First-principles data

CdHgZn3Te5 (Cm) / PBE+D4 / V/N: 31 Å3/atom
ClIn (Cmcm) / LDA / V/N: 26 Å3/atom [lab value: ClIn (P213): volume 29.56 Å³/atom (diffraction)]
HfMo2Si2 (I4/mmm), lattice parameters set to HfNi2Si2 values / LDA / calculated bandgap energy: 0.0 eV
HfVO4 (Pc), +1.5% biaxial strain in the (010) plane, other dimensions held / SevenNet-0 (machine-learned potential) / E_strain: 5.997 meV/atom / mean biaxial stress (tension positive): 5.626 GPa
AlGa2P3 (P3m1) / GFN1-xTB (tight binding) (remark: without LO-TO splitting) / highest phonon wavenumber at q = 0 (without LO–TO splitting): 379 1/cm
h-BN, at 1 GPa / LDA / calculated direct band gap: 3.324 eV [lab value: BN (hexagonal (layered), P63/mmc): smallest direct gap 6.42 eV (film, 300 K, photocurrent excitation spectroscopy)]
ordered Hg0.5Zn0.5S0.5Te0.5 (P3m1) / MACE-MPA-0 (machine-learned potential) (remark: without LO-TO splitting) / highest phonon wavenumber at q = 0 (without LO–TO splitting): 239 1/cm
Ge3Si2Sn (I-4m2) / PBE (remark: without LO-TO splitting) / highest phonon wavenumber at q = 0 (without LO–TO splitting): 374 1/cm
β-Si3N4 (P63/m), +0.8% uniaxial strain along [0001] / PBE / mean transverse strain ε_trans: -0.143 %
L11 CuNi (R-3m), -2.4% axial strain along [1-100] at fixed cross-section / LDA / calculated bandgap energy: 0.0 eV
VAsH (Immm), on the lattice of VAsF / PBEsol / nearest-neighbor distance averaged over all atoms: 2.146 Å / average distance from the H site to its 3 nearest neighbors: 2.010 Å
spinel LiTi2O4 (Fd-3m) / PET-OMat-S (machine-learned potential) / V/N: 11 Å3/atom [lab value: volume 10.55 Å³/atom (diffraction)]
CdO4S (Cmcm) / LDA / V/N: 12 Å3/atom [lab value: CdO4S (Pmn21): volume 12.12 Å³/atom (diffraction)]
OZr3 (P6322) / PBEsol / V/N: 17 Å3/atom [lab value: OZr3 (R-3c): volume 17.83 Å³/atom (diffraction)]
AlGaLaSb3 (P3m1) / PBE+D3(BJ) (remark: doubtful: it includes the strain energy of another functional's geometry) / heat of formation: -0.2 eV/atom
ordered InSb0.5As0.5 (P-4m2) / r²SCAN / bulk modulus B: 50 GPa
HfMnSi (P63/mmc) / PBE (remark: doubtful) / density of electronic states g(E) within roughly 0.2 eV on either side of the Fermi level: 1.011 states/eV per atom
GeSnSeTe (P-6m2) / r2SCAN+rVV10 / V/N: 34 Å3/atom
C5Ge2Si5 (Cm) / rVV10 / density of electronic states g(E) within roughly 0.4 eV on either side of the Fermi level: 0.140 states/eV per atom
C2WZr (P-6m2), (0001) in-plane biaxial strain of +2.4% / PBE / density of electronic states g(E) within roughly 0.2 eV on either side of the Fermi level: 0.633 states/eV per atom / mean carrier speed at the Fermi energy: 2.927 10⁵ m/s
layered perovskite LaO7RbTa2 / PBEsol (remark: doubtful) / reciprocal of the direction-averaged inverse hole effective mass: 1.231 m₀
HfTi2N3 (C2/m), +3% biaxial strain in the (001) plane / SCAN / density of electronic states g(E) within roughly 0.4 eV on either side of the Fermi level: 0.391 states/eV per atom
Ir2Pt2AlAs (P4mm) / LAK / calculated bandgap energy: 0.0 eV
O6PbRu2Sr (I-42m), (110) in-plane biaxial strain of -0.5% / MACE-MPA-0 (machine-learned potential) / V/N: 13 Å3/atom
Ba2O6SbSc (Fm-3m) / r²SCAN / V/N: 14 Å3/atom
NW (P63mc) / PBEsol / density of electronic states g(E) within roughly 0.4 eV on either side of the Fermi level: 0.371 states/eV per atom
Sr2ZrTiO6 (Fm-3m), +3% uniaxial strain along [111] / rigid-ion Morse (force field) / V/N: 13 Å3/atom
Li4Fe3NiO8 (R-3m) / LDA / max. atomic spin moment ms: 0.975 Bohr magnetons
Al8NAs4Sb3 (P3m1) / PBE / density of electronic states g(E) within roughly 0.4 eV on either side of the Fermi level: 0.081 states/eV per atom
CRuZr (P-62m), (11-20) in-plane biaxial strain of +2.4% / PBE / unit cell dimension a: 6.416 Å / lattice constant c: 3.386 Å / D_calc: 8.612 g/cm3 / nearest-neighbor distance averaged over all atoms: 2.387 Å / shortest C nearest-neighbour distance: 2.211 Å / maximum first-shell C–neighbour separation r_max: 2.582 Å
BaHf2O6Sn (P4/mmm) / SevenNet-l3i5 (machine-learned potential) (remark: without LO-TO splitting) / highest phonon wavenumber at q = 0 (without LO–TO splitting): 708 1/cm
NaNbO3 (Pm-3m) / PBEsol / calculated bandgap energy: 1.6 eV [lab value: band gap 3.29 eV (cubic perovskite)]